First-principles data

When Ni3In intermetallic (Pm-3m) (+1% uniaxial strain parallel to [110]) is calculated with LDA, the density of states within about 0.2 eV of the Fermi energy is 1.199 states/eV per atom, the ⟨vF⟩ is 2.108 10⁵ m/s, the spin polarization near the Fermi level is -35.90 % and the max. atomic spin moment ms is 0.207 μB.
We ran optPBE-vdW on scandium indium nitride (Sc2InN3) (P2/m) and found that its theoretical Eg (direct) is 0.888 eV.
We ran r²SCAN on Cd3HgS2Se2 (R3m) and found that its lattice parameter a is 4.256 Å, its c is 41.68 Å, its mass density is 5.790 g/cm^3 and its mean nearest-neighbour distance is 2.588 Å.
We ran LDA on HfCoV2Ge2 (I4mm) and found that its density of states within about 0.4 eV of the Fermi energy is 0.935 states/eV per atom.
We ran GGA-PBEsol on Al5P2As2Sb (I-4m2) and found that its elastic stiffness constant C33 is 107.0 GPa, its elastic stiffness constant C44 is 49.37 GPa, its ν_VRH is 0.274, its empirical Vickers hardness estimate is 5.863 GPa, its polycrystalline longitudinal sound velocity is 6.069 km s⁻¹ and its polycrystalline shear wave velocity is 3.386 km s⁻¹.
We ran r²SCAN on wurtzite AlP (P63mc) (+2% biaxial strain in the (0001) plane) and found that its lattice parameter a is 3.939 Å, its c is 6.289 Å, its mass density is 2.277 g/cm^3, its mean nearest-neighbour distance is 2.382 Å, its shortest Al–neighbor distance in the first coordination shell is 2.382 Å and its distance from Al to its farthest first-shell neighbor is 2.399 Å. In experiments on unstrained AlP (cubic, F-43m), the density is 2.4 g/cm³ (300 K).
When Y2PtNi intermetallic (P4/mmm) is calculated with GGA-PBEsol (remark: doubtful), the ⟨vF⟩ is 5.981 10⁵ m/s.
We ran SevenNet-l3i5 (machine-learned potential) on inverse Heusler Mn2RuSn (-1.5% biaxial strain in (111), no Poisson relaxation) and found that its lowest ω_opt(Γ) (< 0 if imaginary) is 127.8 cm-1.
We ran LDA on In2S3 (C2/m) (+3% biaxial strain in the (001) plane) and found that its atomic volume is 23.2 Å³ per atom. In the lab, unstrained In2S3 (R-3c) shows a volume of 21.83 Å³/atom (diffraction).
We ran r²SCAN on Zn3PI3 (Pm) (-3.6% uniaxial strain parallel to [100]) and found that its distance from Zn to its farthest first-shell neighbor is 2.309 Å and its mean transverse strain ε_trans is 0.717 %.
When barium copper oxide (BaCu2O2) (I41/amd) (+3% [100]/[001] shear strain) is calculated with GGA-PBEsol, the theoretical Eg (direct) is 1.223 eV.
When MgZnO2 (P-6m2) (+1.6% uniaxial strain along [1-100]) is calculated with PET-MAD-S 1.6 (machine-learned potential), the strain energy per atom is 0.786 meV atom⁻¹ and the uniaxial stress σ (positive in tension) is 1.563 GPa.
When Zn4AsPN6 (Cm) is calculated with HSE03, the theoretical Eg (direct) is 3.746 eV.
When TiAgZnIn (P4mm) is calculated with GAM, the formation energy per atom is -0.07 eV per atom.
We ran HSE on cadmium mercury telluride (Cd3Hg2Te5) (I-4m2) and found that its atomic volume is 35.3 Å³ per atom.
When magnesium indium aluminum telluride (MgInAlTe4) (I-4) is calculated with PET-MAD-S 1.6 (machine-learned potential), the lowest ω_opt(Γ) (< 0 if imaginary) is 55.77 cm-1.
We ran SCAN on MnHfO3 (R-3) (on the lattice of MnPtO3) and found that its theoretical Eg (direct) is 2.952 eV.
We ran PBE0 on RbKNaBi intermetallic (F-43m) and found that its theoretical Eg (direct) is 1.158 eV.
We ran GGA-PBEsol on Pb7S5Se2 (R3m) and found that its formation energy per atom is -0.42 eV per atom.
We ran GGA-PBEsol on CaIrSn3 intermetallic (I4mm) and found that its resistivity–mean free path product in the basal plane is 27.13 10⁻¹⁶ Ω m², its (ρλ)_c is 16.33 10⁻¹⁶ Ω m², its ν_VRH is 0.412, its polycrystalline longitudinal sound velocity is 3.506 km s⁻¹, its polycrystalline shear wave velocity is 1.354 km s⁻¹ and its Debye temperature ΘD from the average sound velocity is 156.9 K.
We ran SG4 on magnesium hafnium nitride (MgHfN2) (I41/amd) (remark: without LO-TO splitting) and found that its highest optical phonon frequency at Γ is 564 cm-1.
We ran PET-OMAD-S+D3(BJ) (machine-learned potential) on BaMgZrSe4 (P4/nbm) and found that its formation energy per atom is -1.36 eV per atom.
We ran r²SCAN on Cd3Zn2S4Se (R3m) and found that its lowest ω_opt(Γ) (< 0 if imaginary) is 26.60 cm-1.
When In2Ga2SSe3 (R3m) is calculated with BEEF-vdW, the atomic volume is 29.1 Å³ per atom.
We ran PET-MAD-S 1.6 (machine-learned potential) on SrCuIn3 intermetallic (I4mm) and found that its shear modulus (VRH average) is 27.75 GPa, its E_VRH is 70.89 GPa, its elastic stiffness constant C11 is 87.70 GPa, its elastic stiffness constant C12 is 22.31 GPa, its elastic stiffness constant C13 is 44.65 GPa and its elastic stiffness constant C33 is 81.84 GPa.
We ran vdW-DF-cx on potassium titanium oxide (KTiO3) (C2/m) and found that its theoretical Eg (direct) is 2.062 eV.
We ran r²SCAN on CdMg2ZnSeTe3 (Amm2) and found that its mass density is 4.607 g/cm^3, its mean nearest-neighbour distance is 2.670 Å, its lattice parameter a is 4.432 Å, its b-axis lattice constant is 8.945 Å, its c is 12.51 Å and its avg. NN distance at the Cd site (4 neighbors) is 2.784 Å.
We ran r²SCAN on strontium gallium tin germanide (Sr3Ga2SnGe) (Imm2) and found that its atomic volume is 29.2 Å³ per atom.
We ran TPSSh on In4S4TeSe (Imm2) and found that its theoretical Eg (direct) is 2.385 eV.
When Al5Sb3As2 (Cm) is calculated with GGA-PBEsol, the lowest ω_opt(Γ) (< 0 if imaginary) is 56.32 cm-1.
When In2Al3AsBi4 (R3m) is calculated with vdW-DF-cx, the density of states within about 0.2 eV of the Fermi energy is 0.085 states/eV per atom.
We ran r²SCAN on Rb4BiAsSb4 (Fmm2) and found that its electron effective mass is 0.59 m0.